PBE predicts that Ga2CO (P-6m2) has a formation energy from the elements of -0.35 eV/atom.
PW91 gives AuAg2Sn (P-6m2) a volume of 22.7 Å³ per atom.
PBE0 predicts that 2H-tungsten diselenide has a calculated min. direct gap of 2.844 eV. When it is measured, the smallest direct gap is 1.71 eV (2H, 77 K, A exciton transition energy, exciton binding not added).
PBE+U gives NaBa4V3O12 (Im-3m) a volume of 13.3 Å³ per atom.
PBE predicts that tungsten trioxide (WO3) (Pbca) (ε_[001] = +1%, uniaxial) has a calculated min. direct gap of 1.341 eV. When unstrained WO3 (P21/c) is measured, the smallest direct gap is 3.5 eV (direct optical gap, photoelectrochemical).
r2SCAN+rVV10 gives GeBiSbTe4 (R-3m) a harmonic mean of the directional hole effective masses of 0.125 mₑ.
r²SCAN gives ZrGe2SiO8 (C2/m) (remark: doubtful: it includes the strain energy of another functional's geometry) a formation energy from the elements of -2.45 eV/atom.
PBEsol gives HfZr2O6 (C2) (ε_[100] = +2.4%, uniaxial) a volume of 25.0 Å³ per atom.
HSE06@PBE gives Cs2NaInF6 (Fm-3m) a calculated band gap of 7.48 eV.
PBEsol gives MnCo2NiB2 (Cm) a magnetization M of 0.53 Bohr magnetons per atom.
HSE06@PBE gives ordered ZnGe0.5Si0.5N2 (P21) (ε_[100] = -1%, uniaxial) a calculated min. direct gap of 3.946 eV.
r2SCAN+rVV10 gives BaPbO2 (R-3m) a C44 of 11.45 GPa, a ν (Hill average) of 0.347, a longitudinal wave speed c_L in a polycrystal of 3.130 km/s, a v_t (polycrystal) of 1.513 km/s and a Θ_D (elastic) of 176.4 K.
r²SCAN predicts that SnWO5 (I4mm) has a calculated min. direct gap of 2.607 eV.
LDA predicts that rutile-type iridium oxide has an average DOS within approximately ±0.2 eV of the Fermi level of 0.449 states/eV per atom.
mBJ gives Y2ScGaN4 (R-3m) (-3% uniaxial strain along [1-100]) a harmonic mean of the directional hole effective masses of 0.729 mₑ.
PBEsol predicts that PdAu2Sn (P3m1) (external pressure of 8 GPa) has a volume of 17.1 Å³ per atom.
LDA gives HfPdSi (Pnma) (at 10 GPa) a volume of 14.7 Å³ per atom. Experimentally, HfPdSi (Pnma) at ambient pressure has a volume of 16.05 Å³/atom (diffraction).
PBEsol gives Sc4AlN5 (Immm) (+2.4% biaxial strain in the (010) plane, other dimensions held) a mean nearest-neighbour distance of 2.201 angstrom, a shortest N–X distance (X in the first shell) of 2.169 angstrom and a longest N bond length in the first coordination shell of 2.299 angstrom.
LDA gives selenium (Se) (Pmma) (+1.2% equibiaxial strain in (100)) a calculated band gap of 0.00 eV. Experimentally, unstrained Se (hexagonal (grey, metallic), P3121) has a band gap of 1.79 eV (300 K).
WC gives CsAgF3 (I4/mcm) (+2.4% biaxial strain in the (001) plane) an average DOS within approximately ±0.2 eV of the Fermi level of 0.212 states/eV per atom, an energy difference ΔE with respect to the unstrained lattice of 1.849 meV/atom and a mean in-plane stress (negative in compression) of 0.984 GPa.
revTPSS gives B2Al3P2As3 (Imm2) a calculated band gap of 0.48 eV.
PBE gives ordered Zr0.5Ti0.5N (R-3m) (external pressure of 20 GPa) a lattice parameter a of 3.068 angstrom, a c-axis length of 14.97 angstrom, a crystallographic density D_x of 6.821 g/cm³, a mean nearest-neighbour distance of 2.141 angstrom, a shortest Ti–X distance (X in the first shell) of 2.114 angstrom and a longest Ti bond length in the first coordination shell of 2.114 angstrom.
PBEsol gives Ag2PbGeO4 (Ama2) a CBM effective mass of 1.03 mₑ.
PET-MAD-S 1.6 (machine-learned potential) gives YScAl2N4 (R-3m) a K_0 of 202 GPa.
MACE-MPA-0 (machine-learned potential) gives Fe3Pt2Ni7 (Pmmm) a G_VRH of 101.7 GPa and a VRH Young's modulus of 263.7 GPa.
MACE-MPA-0 (machine-learned potential) predicts that W2MoN3 (Amm2) has a K_0 of 455 GPa.
SevenNet-0 (machine-learned potential) predicts that ordered KAuI1.5Br1.5 (Fmm2) has a formation energy from the elements of -0.86 eV/atom.
PBEsol gives Pb4SnTe5 (I4/mmm) a crystallographic density D_x of 8.009 g/cm³, a mean nearest-neighbour distance of 3.186 angstrom, a lattice parameter a of 4.531 angstrom, a c-axis length of 32.03 angstrom and an avg. NN distance at the Te site (6 neighbors) of 3.204 angstrom.
PBEsol gives GaBPAs (R3m) a formation energy from the elements of -0.11 eV/atom.
RPBE predicts that Ca3Hf3Al2C2 (P-4m2) has an average DOS within approximately ±0.2 eV of the Fermi level of 0.337 states/eV per atom.
PBEsol gives In6AsSb5 (P3m1) a volume of 33.6 Å³ per atom.
LDA gives TlGaF4 (I-4m2) a volume of 15.8 Å³ per atom.